Calculated properties

compound	symmetry	case	method	remark	result	experiment
MnAgNa₂O₃	P4₂/mnm	-	r²SCAN	-	net spin moment 0.5 Bohr magnetons per atom	-
ordered In₀.₅Al₀.₅Sb	P-4m2	shear strain of +4.5% between the [001] and [110] directions	PBEsol+D3(BJ)	-	strain-induced change in total energy 6.286 meV atom⁻¹; shear stress σ_s 1.475 GPa	-
Co4NiSi10	I4/mmm	-3% biaxial strain in the (110) plane	GGA-PBEsol	-	strain-induced change in total energy 15.95 meV atom⁻¹; direction-averaged in-plane stress σ_ip (positive for tension) -6.904 GPa	-
Sr2HfTaO6	P4/mmm	+2.25% shear strain between [001] and [110]	GGA-PBE	-	electronic density of states near the Fermi level (within about 0.2 eV) 0.209 states/eV per atom; strain-induced change in total energy 1.305 meV atom⁻¹; shear stress σ_s 1.343 GPa	-
GeSSe	-	sheet, +1% in-plane biaxial strain	LAK	doubtful: it includes the strain energy of another functional's geometry	strain-induced change in total energy -0.480 meV atom⁻¹	-
BiCuSCl₂	Cmcm	uniaxially strained by +2% along [100]	PBE+D3(BJ)	-	longest Bi bond length in the first coordination shell 3.131 Å; average lateral strain -0.763 %	-
bct Si	I4/mmm	-	GGA-PBEsol	-	Θ_D (elastic) 538.8 K	Si (Fd-3m): Debye temperature = 640 K
BiCo₂CuO₄	C2/m	under an applied pressure of 15 GPa	LDA	doubtful	electronic density of states near the Fermi level (within about 0.2 eV) 0.306 states/eV per atom	-
SnBr4	P21/c	at 6 GPa	r2SCAN+D3(BJ)	-	average electron effective mass 0.47 m0	-
WGe₂	I4/mmm	-	LDA+SOC	-	calculated band gap E_g 0.0 eV	-
2H-SiC	P6₃mc	(0001) plane strained biaxially by +1.5%, remaining dimensions unchanged	GGA-PBE	without LO-TO splitting	top zone-centre optical mode 799 cm⁻¹	unstrained SiC (3-layer polytype, F-43m): highest zone-centre phonon = 795 cm⁻¹ (Raman)
Pt₂Si₃	P6₃/mmc	biaxially strained by -2.25% in the (0001) plane	MACE-MPA-0 (machine-learned potential)	-	softest optical mode frequency at q = 0 (negative if unstable) 46.14 cm⁻¹	-
BiHgAg₂	F-43m	-	GGA-PBEsol	-	enthalpy of formation 0.2 eV per atom	-
rock-salt NaF	-	-	LDA	-	incompressibility 62 GPa	bulk modulus = 46.4 GPa (300 K, Birch equation fit, diamond anvil X-ray diffraction)
GaInScBN₄	P2/m	-	PET-OMat-S (machine-learned potential)	-	enthalpy of formation -0.5 eV per atom	-
ordered Hf₀.₇₅Zr₀.₂₅O₂	P-42m	-3% uniaxial deformation along [001], cell otherwise fixed	LDA	-	calculated band gap E_g 4.0 eV	-